With PBEsol+SOC, we obtain for Mo3 Ta1 [Fm-3m, no. 225] a density of states within about 0.2 eV of the Fermi energy of 0.501 states/eV per atom and an avg. Fermi velocity v_F of 6.684 10⁵ m/s.
Calculations on Cu2 Ir1 [C2/m, no. 12] with PBEsol yield a formation energy from the elements of 0.19 eV per atom.
Calculations on rock-salt barium oxide [Fm-3m, no. 225] (P = 2 GPa) with PBEsol yield an ε_∞ (isotropic average) of 4.302, a n_∞ (orientational average) of 2.074 and a n_e − n_o of 0.000. Experiment gives BaO (Fm-3m) at ambient pressure an electronic permittivity of 3.9 (square of refractive index) and a refractive index of 1.98 (at 589 nm, made by fusion).
With HSE06, we obtain for Al2 Nb1 Pt1 [P4/mmm, no. 123] (uniaxial ε_[001] = +1.5%, ε_⊥ = 0) a theoretical band gap of 0.00 eV.
Calculations on TlPbBr3 [R3c] with PBEsol yield a formation energy from the elements of -0.97 eV per atom.
With r2SCAN, we obtain for Ir1 Nb3 [Pm-3n, no. 223] a cell volume per atom of 17.1 Å³/atom. When it is measured, the volume is 16.89 Å³/atom (diffraction).
Calculations on HfScAu8Zn2 [P-1] (at 4.5 GPa) with r2SCAN yield a cell volume per atom of 16.9 Å³/atom.
With PBEsol, we obtain for Hg5 Se2 Te3 [I-4m2, no. 119] (remark: doubtful: two programs disagree under PBEsol) a mean κ_lat (T = 300 K) of 0.670 W/(m·K), a 300 K lattice thermal conductivity (LTC) transverse to the c axis of 0.714 W/(m·K) and a κ_l,avg (300 K, no isotope scattering) of 0.671 W/(m·K). Experimentally, HgTe0.6Se0.4 (alloy, zincblende, F-43m) has a thermal conductivity of 0.58 W/(m K) (polycrystal, 293 K, lattice part).
Calculations on Ag1 Au1 Ga1 Y1 [Imm2, no. 44] with r2SCAN+SOC yield a theoretical band gap of 0.00 eV.
With MACE-MPA-0 (machine-learned potential), we obtain for As1 N2 Nb4 P1 [P-6m2, no. 187] a Hill-averaged shear modulus G_H of 101.2 GPa, an isotropic Young's modulus in the Voigt–Reuss–Hill (VRH) scheme of 270.2 GPa, a c11 of 345.8 GPa, a c12 of 185.4 GPa, a c13 of 250.1 GPa and a c33 of 462.3 GPa.
Calculations on Ni1 Si4 Ti1 [R-3m, no. 166] with HSE06 yield an incompressibility of 147 GPa.
With r2SCAN, we obtain for orthorhombic tin monosulfide [Pnma, no. 62] (ε_biax = -2.25% in the (001) plane, all other strains zero) a theoretical band gap of 0.84 eV. When unstrained SnS (Pnma) is measured, the band gap is 1.06 eV (single crystal, 300 K, indirect, XPS and IPES).
Calculations on Ti2CSi MAX phase ((0001)-plane biaxial strain: +1.5%) with HSE06 yield an E_strained − E_unstrained of 6.680 meV atom⁻¹ and an average in-plane stress (σ_xx + σ_yy)/2 (tensile > 0) of 5.349 GPa.
Calculations on C1 N2 Ta2 V4 [C2, no. 5] (fixed Ta2Nb4CN2 cell) with r2SCAN yield a density of states within about 0.2 eV of the Fermi energy of 0.554 states/eV per atom.
With rVV10, we obtain for Al3 In1 Se3 Te1 [Cm, no. 8] an incompressibility of 28 GPa.
With PET-OMAD-S (machine-learned potential), we obtain for CsCl-type YAg a longitudinal sound speed in the polycrystalline material of 3.834 km s⁻¹, an aggregate shear-wave velocity V_S of 1.971 km s⁻¹ and a Debye temperature derived from elastic moduli of 231.2 K.
With HSE06+D3, we obtain for Ag2 I6 Te1 [R-3, no. 148] a theoretical direct band gap of 2.338 eV.
With r2SCAN, we obtain for Cd1 Ni5 [P4/mmm, no. 123] a density of states within about 0.2 eV of the Fermi energy of 1.112 states/eV per atom, a spin polarisation near the Fermi level of -72.78 % and a maximum local spin moment of 0.830 Bohr magnetons.
With OFR2, we obtain for Fe1 Mn2 Si1 [F-43m, no. 216] (remark: not the ground state; doubtful) a cell volume per atom of 10.6 Å³/atom.
Calculations on MgCd3SeTe3 [Pmm2] with PBEsol yield a hole effective mass m_h* harmonically averaged over directions of 0.205 m_e, a Hill-averaged shear modulus G_H of 13.89 GPa, an isotropic Young's modulus in the Voigt–Reuss–Hill (VRH) scheme of 37.56 GPa, a Voigt-Reuss-Hill Poisson ratio ν_VRH of 0.352 and a longitudinal sound speed in the polycrystalline material of 3.382 km s⁻¹.
With PET-OMAD-S (machine-learned potential), we obtain for scandium(III) sulfide [R-3c, no. 167] a c44 of 46.86 GPa, a Voigt-Reuss-Hill Poisson ratio ν_VRH of 0.308, a longitudinal sound speed in the polycrystalline material of 6.609 km s⁻¹, an aggregate shear-wave velocity V_S of 3.482 km s⁻¹ and a Debye temperature derived from elastic moduli of 423.1 K.
With r2SCAN, we obtain for Cr1 Ta2 V2 W1 [P4mm, no. 99] a cell volume per atom of 15.0 Å³/atom.
With PBEsol, we obtain for Ac4 N2 O3 [C2/m, no. 12] a density of 8.598 g/cm³, a mean NN distance of 2.486 Å, a lattice parameter a of 12.58 Å, a unit cell dimension b of 3.806 Å, a c-axis length of 9.679 Å and an interaxial angle β in the conventional cell of 124.9 degrees.
With PBEsol, we obtain for S1 Sn4 Te3 [R-3m, no. 166] a c44 of 50.21 GPa, a Voigt-Reuss-Hill Poisson ratio ν_VRH of 0.250, a longitudinal sound speed in the polycrystalline material of 3.763 km s⁻¹, an aggregate shear-wave velocity V_S of 2.172 km s⁻¹ and a Debye temperature derived from elastic moduli of 233.7 K.